Simulation summary

When half-Heusler TaPtGa is calculated with SCAN, the volume is 17.7 Å³ per atom. When tetragonal Sc6Os3RuAu2 (I4mm) is calculated with PET-OMAD-S (machine-learned potential), the volume is 16.8 Å³ per atom. When trigonal In2GaN3 (P-3m1) (P = 5 GPa) is calculated with DFT-PBEsol, the volume is 11.2 Å³ per atom. When Cs2Se (Fm-3m) is calculated with GAM, the volume is 54.3 Å³ per atom. We ran DFT (r2SCAN) on CeFe2P2 (I4/mmm) and found that its volume is 14.7 Å³ per atom. When AsSBr (P21/m) is calculated with r2SCAN+D3(BJ), the volume is 25.5 Å³ per atom. We ran MACE-MPA-0 (machine-learned potential) on tetragonal ScHf2NbO8 (I-4) and found that its volume is 11.2 Å³ per atom. We ran DFT-PBEsol on BaMgGaSn2 (I-4m2) and found that its volume is 27.7 Å³ per atom. When BiSbSTeSe (Cm) is calculated with vdW-DF, the volume is 33.3 Å³ per atom. We ran rVV10 on orthorhombic ZrGeS3Se (Cmc2_1) and found that its volume is 23.1 Å³ per atom. When cubic MgSc2Ga (Fm-3m) is calculated with TPSS, the volume is 20.0 Å³ per atom. When tetragonal Ca2AuAg (P4/mmm) is calculated with DFT-PBEsol, the volume is 23.3 Å³ per atom. When monoclinic Ba2WO5 (C2/c) is calculated with DFT-PBEsol, the volume is 16.1 Å³ per atom. When monoclinic KGaSe2 (C2/c) is calculated with WC, the volume is 29.4 Å³ per atom. When cubic ordered Cd0.25Hg0.75Te (P-43m) is calculated with DFT (r2SCAN), the volume is 35.5 Å³ per atom. We ran DFT (r2SCAN) on monoclinic NiAuBi3 (P2_1/m) and found that its volume is 25.0 Å³ per atom. We ran PET-OMat-S (machine-learned potential) on trigonal Si5Ge (P3m1) and found that its volume is 20.9 Å³ per atom. We ran HSEsol on tetragonal MgYZn2Hg (I-4m2) and found that its volume is 20.1 Å³ per atom. When orthorhombic Ca2PbTe3 (Immm) is calculated with PET-OMAD-S (machine-learned potential), the volume is 32.2 Å³ per atom. When monoclinic CsBiN (C2/m) (under biaxial strain of +1% in the (010) plane) is calculated with DFT (r2SCAN), the volume is 38.4 Å³ per atom. We ran DFT-PBEsol on tetragonal SrLa2S2F4 (I4/mmm) (under biaxial strain of -1% in the (001) plane) and found that its volume is 17.4 Å³ per atom. We ran PET-MAD-S 1.6+D3(BJ) (machine-learned potential) on beta-divanadium pentoxide (-1.2% uniaxial deformation along [100]) and found that its volume is 11.1 Å³ per atom. In the lab, unstrained V2O5 (Pmmn) shows a volume of 12.91 Å³/atom (diffraction). When tetragonal BeIn2SiN4 (I-42m) is calculated with OFR2, the volume is 11.7 Å³ per atom. When sphalerite-type cadmium(II) selenide (-0.8% uniaxial deformation along [111]) is calculated with DFT (r2SCAN), the volume is 28.8 Å³ per atom. As measured, unstrained CdSe (P63mc) has a volume of 28.05 Å³/atom (diffraction). When monoclinic CaPtAs2O8 (C2/m) is calculated with vdW-DF3-opt1, the volume is 12.9 Å³ per atom. When trigonal ZrSn3S7Se (P3m1) is calculated with r2SCAN+rVV10+SOC, the volume is 23.4 Å³ per atom. When monoclinic La2NdYPd4 (Cm) is calculated with rVV10+U, the volume is 25.1 Å³ per atom. When tetragonal Pd3Au (I4/mmm) (P = 4 GPa) is calculated with DFT-PBEsol, the volume is 14.8 Å³ per atom. We ran B1WC on orthorhombic In2AlBAs4 (Amm2) (P = 1 GPa) and found that its volume is 22.1 Å³ per atom. When trigonal Ti5NbC3 (P31m) is calculated with PET-OMAD-S (machine-learned potential), the volume is 13.1 Å³ per atom. When monoclinic Ca5P8 (C2/m) is calculated with DFT-PBEsol, the volume is 21.8 Å³ per atom. When Pb2CdSnSe4 (R3m) (+0.8% uniaxial strain along [0001]) is calculated with hybrid DFT (HSE06), the volume is 27.3 Å³ per atom.